1. LiY2NiO6 (space group P21/c, monoclinic): r2SCAN heat of formation -2.51 eV per atom
2. Ba2HfWO6 (space group Fm-3m, cubic): r2SCAN heat of formation -3.09 eV per atom
3. Zr3Os3Ge2B (space group P-62m, hexagonal): r2SCAN heat of formation -0.73 eV per atom
4. RbAuO (space group I4/mmm, tetragonal): PBE heat of formation -0.84 eV per atom
5. Os2MnGa (space group Fm-3m): r2SCAN heat of formation -0.11 eV per atom
6. AgHgSI (space group P212121): r2SCAN+D4 heat of formation -0.28 eV per atom
7. Nd2O3 (space group Pmmn, orthorhombic): r2SCAN heat of formation -3.58 eV per atom; vs measured: Nd2O3 (A-type, P-3m1): formation enthalpy = -1809 kJ/mol (298 K)
8. Sr2YVO6 (space group P21/c): r2SCAN heat of formation -3.19 eV per atom
9. KCu4S4 (space group Cmmm, orthorhombic): r2SCAN+rVV10 heat of formation -0.45 eV per atom
10. CrRuO4 (space group I41md, tetragonal): r2SCAN heat of formation -1.68 eV per atom
11. NaSe (space group P63/mmc, hexagonal): r2SCAN+rVV10 heat of formation -0.99 eV per atom; vs measured: formation enthalpy = -193.9 kJ/mol (reaction calorimetry in liquid ammonia)
12. Hg2OI (space group C2/m, monoclinic): r2SCAN+D4 heat of formation -0.35 eV per atom